Rh2Si3Te3 (space group R-3)
functional: r²SCAN+rVV10
magnetic moment: 0.00 μB/atom

Hf3Nb2Ge3C (space group P63/mcm, no. 193)
functional: r²SCAN+rVV10
magnetic moment: 0.00 μB/atom

AuAlI4Br2 (space group I4/mcm, no. 140)
functional: r²SCAN+rVV10
magnetic moment: 0.00 μB/atom

SrGeF (space group R-3m)
functional: r2SCAN
magnetic moment: 0.00 μB/atom

ferroelectric CsH2AsO4
functional: r²SCAN+rVV10
magnetic moment: 0.00 μB/atom

RbTaB2O6 (space group Ima2, no. 46)
functional: r2SCAN
magnetic moment: 0.00 μB/atom

Hg4Nb3S6 (space group P-62m)
functional: r²SCAN+rVV10
magnetic moment: 0.00 μB/atom

NaAuTe (space group Pnma, no. 62)
functional: r2SCAN
magnetic moment: 0.00 μB/atom

PtCuB (space group Fdd2, no. 43)
functional: r2SCAN
magnetic moment: 0.00 μB/atom

MnFeAl2 (space group Fm-3m, no. 225)
functional: PBE
magnetic moment: 0.67 μB/atom
experiment: MnFeAl2 (alloy, Pm-3m): saturation moment per atom 0.44 μB (2 K, SQUID)

KZnPS4 (space group I222, no. 23)
functional: r²SCAN+rVV10
magnetic moment: 0.00 μB/atom

Rb2Hf2SnO7 (space group P-1, no. 2)
functional: r2SCAN
magnetic moment: 0.00 μB/atom

NaSrNiGe (space group Cmcm, no. 63)
functional: r2SCAN
magnetic moment: 0.00 μB/atom

ordered In0.5Al0.5Te (space group I4/mcm, no. 140)
functional: rev-vdW-DF2
magnetic moment: 0.00 μB/atom

ordered In0.5Al0.5S (space group C2/c, no. 15)
functional: r²SCAN+rVV10
magnetic moment: 0.00 μB/atom

Tl3OBr (space group Pm-3m, no. 221)
functional: r²SCAN+rVV10
magnetic moment: 0.00 μB/atom

Sc3TaN4 (space group Pm-3m, no. 221)
functional: r2SCAN
magnetic moment: 0.00 μB/atom

AlI2Br (space group C2/m, no. 12)
functional: r²SCAN+rVV10
magnetic moment: 0.00 μB/atom

KNaLuF5 (space group P-1, no. 2)
functional: r²SCAN+rVV10
magnetic moment: 0.00 μB/atom

Pd2AgCd (space group I4/mmm, no. 139)
functional: r2SCAN
magnetic moment: 0.00 μB/atom

tetragonal SiS2
functional: PBEsol
magnetic moment: 0.00 μB/atom

Dy2Ge2O7 (space group P21/c, no. 14)
functional: r2SCAN
remark: 4f moments left out
magnetic moment: 0.00 μB/atom

SnBrF3 (space group I4mm, no. 107)
functional: rev-vdW-DF2
magnetic moment: 0.00 μB/atom

NaSbO3 (space group Fd-3m)
functional: r2SCAN
magnetic moment: 0.00 μB/atom

Sr2PtH4 (space group I4/mmm)
functional: r2SCAN
magnetic moment: 0.00 μB/atom

zinc-blende BeTe
functional: r2SCAN
magnetic moment: 0.00 μB/atom

BaSiN2 (space group C2/c, no. 15)
functional: r2SCAN
magnetic moment: 0.00 μB/atom

TlSnAs (space group R3m)
functional: r²SCAN+rVV10
magnetic moment: 0.00 μB/atom

K3AuSe2 (space group R-3c, no. 167)
functional: r²SCAN+rVV10
magnetic moment: 0.00 μB/atom

griceite (LiF)
functional: r2SCAN
magnetic moment: 0.00 μB/atom

La2Al (space group P63/mmc, no. 194)
functional: r2SCAN
magnetic moment: 0.00 μB/atom

Li2NiIn (space group F-43m, no. 216)
functional: r2SCAN
magnetic moment: 0.00 μB/atom